First-principles data

trigonal CdZn3S3Se in P3m1, #156, Ga-on-Cd substitution (next to 4 S), 1 in 8
functional: PBEsol
remark: doubtful: the moment doesn't fit the electron count, so bands are partly filled on this k-mesh
calculated widest DOS gap near the Fermi level EF: 0.401 eV
calculated electronic gap between occupied and empty levels: 0.000 eV

tetragonal Hf2Rh2In in P4/mbm, #127, (100) face, 11.3 Å film
functional: N12
remark: doubtful
density of states within about 0.2 eV of the Fermi energy: 0.542 states/eV per atom

cubic VNi2Al in Fm-3m, #225
functional: r2SCAN
heat of formation: -0.40 eV per atom

orthorhombic Mg2Zn5O7 in Imm2, #44, Hg-on-Zn substitution (site 1 of 3), 1 in 10
functional: WC
remark: doubtful: it includes the strain energy of another functional's geometry
ΔE_sub: 2.53 eV

Hf3S5Te in P31m, sheet, 1 layer
functional: r2SCAN+D3(BJ)
harmonic mean of the directional hole effective masses: 0.275 mₑ

orthorhombic La2CuO4
functional: WC
density of states within about 0.4 eV of the Fermi energy: 0.172 states/eV per atom

TiTaSn, (001) film, about 7 Å thick
functional: PBEsol+DMFT
highest long-lived on-site d-electron moment in the paramagnetic (PM) phase: 0.230 μB
maximum instantaneous local moment of a d shell: 1.655 μB
quasiparticle mass enhancement 1/Z: 1.170

triclinic ZrSe2I2 in P-1, #2
functional: LDA
remark: doubtful: it includes the strain energy of another functional's geometry
heat of formation: -1.12 eV per atom

cubic ScCoCuSn in F-43m, #216, neutral Co-on-Cu antisite, 32-atom cell
functional: LDA
total magnetic moment per cell: 0.003 μB
largest atomic spin magnetic moment: 0.001 μB

BeAg2I4 in I-42m
functional: SevenNet-0 (machine-learned potential)
K0: 10 GPa

tetragonal TaPt8 in I4/mmm, #139, (110) face, 11.8 Å film
functional: HSE06
calculated band gap: 0.00 eV

Fe2CoNi2 in R-3m
functional: PBEsol
density of states within about 0.2 eV of the Fermi energy: 1.289 states/eV per atom
spin polarisation near the Fermi level: -41.05 %
GH: 67.54 GPa
Young's modulus (Voigt–Reuss–Hill average): 179.6 GPa
elastic tensor component C11: 283.5 GPa
elastic tensor component C12: 109.3 GPa

orthorhombic Cu2SnS2Se in Cmc21, #36, (110) face, 11.6 Å film
functional: PBEsol
γ_surf: 0.45 J m⁻²

tetragonal InGa4BAs6 in P-4m2, #115, Al-on-In substitution, 1 in 4
functional: PET-OMAD-S (machine-learned potential)
ΔE_sub: -0.66 eV

NbSe2 in P63/mmc
functional: HSE06
density of states within about 0.4 eV of the Fermi energy: 0.523 states/eV per atom

Li4OBr2 in I4/mmm
functional: rMS-RPBEl
calculated band gap: 5.32 eV

orthorhombic FeCoNi3 in Cmcm, #63, (001) face, 6.9 Å film
functional: HSE06
remark: doubtful: the cells may be in different spin or electronic states, so their differences needn't come from the stated change
density of states within about 0.2 eV of the Fermi energy: 0.207 states/eV per atom
spin polarisation near the Fermi level: -8.07 %
largest atomic spin magnetic moment: 3.391 μB

rhombohedral Mg4Zn3HgF8 in R-3m, #166
functional: r2SCAN
ρ_calc: 4.127 g/cm^3
average nearest-neighbor distance: 2.225 angstrom
lattice parameter a: 5.965 angstrom
c-axis lattice parameter: 25.30 angstrom
average distance d_avg from Hg to the 12 nearest atoms: 3.332 angstrom
average distance d_avg from Zn to the 12 nearest atoms: 3.332 angstrom

tetragonal Co8Sn in I4/mmm, #139
functional: HSE06
remark: doubtful: it includes the strain energy of another functional's geometry
heat of formation: -0.07 eV per atom

rhombohedral BiFeO3 in R3c, #161
functional: optB88-vdW
largest atomic spin magnetic moment: 3.621 μB
measured: ordered moment 3.9 μB (for Fe, give or take 0.2, including the spin that spreads onto neighbouring oxygen, at 5 K, by inelastic neutron scattering, on a single crystal)

tetragonal BaZnSe2 in P42/m, #84
functional: PET-OMat-S (machine-learned potential)
remark: without LO-TO splitting
highest optical phonon frequency at Γ: 230 cm-1

Ba2CaMg3 in P4/mmm, Zr substituting for Ca, 25% Zr
functional: optB88-vdW
density of states within about 0.4 eV of the Fermi energy: 0.890 states/eV per atom

hexagonal Y2NiAs2 in P63/mmc, #194, (11-20) face, 6.1 Å film
functional: PBEsol
valence band maximum below the vacuum level: 3.88 eV

PdSnSe4, neutral Sn vacancy in a sheet, 36-atom cell
functional: HSE06
valence band maximum below the vacuum level: 5.69 eV